First-principles data

crystal & symmetry & expt. & theory & result \\
\hline
C12H8Ca2O6 & P2_1/c, no. 14 & - & r2SCAN+rVV10 & electron effective mass 6.40 m_0 \\
Mg2Rh2B & Cmmm & - & r2SCAN & free-carrier plasma energy without interband screening 4.31 eV; lowest unscreened intraband plasma energy over electric-field directions 3.29 eV; lowest plasmon energy ħω_pl 13.58 eV; solar energy absorption of an opaque layer 47 %; visible light transmittance of a 10 nm film 34 %; spectral width of the hyperbolic regime 0.00 eV \\
Sc2Te2S2O13 & P-1, no. 2 & - & r2SCAN & theoretical bandgap 4.21 eV \\
RbYPo2 & R-3m, no. 166 & - & HSE06 & theoretical lowest direct bandgap 2.34 eV; theoretical Eg^SOC 0.85 eV; theoretical minimum direct band gap with spin-orbit coupling 1.46 eV \\
Sc-Hf-Zr compound Sc3Hf4Zr2 & P-1, no. 2 & - & r2SCAN & Sc 3d PDOS per atom integrated over occupied states 1.8; centroid of the occupied Sc 3d PDOS (EF = 0) -1.10 eV; Hf 5d PDOS per atom integrated over occupied states 3.1; centroid of the occupied Hf 5d PDOS (EF = 0) -1.34 eV; Zr 4d PDOS per atom integrated over occupied states 3.2; centroid of the occupied Zr 4d PDOS (EF = 0) -1.38 eV \\
Ba-Ag compound BaAg2 & I4_1/amd, no. 141 & BaAg2 (Imma): volume = 27.99 Å³/atom (293 K, diffraction) & r2SCAN & V/N 30.3 Å3/atom \\
VPdPt & Imm2 & - & r2SCAN & maximum sphere-projected spin moment 1.31 μ_B \\
Ir-Zn-Sn compound IrZnSn & P4/nmm, no. 129 & - & r2SCAN & theoretical Eg^SOC 0.00 eV \\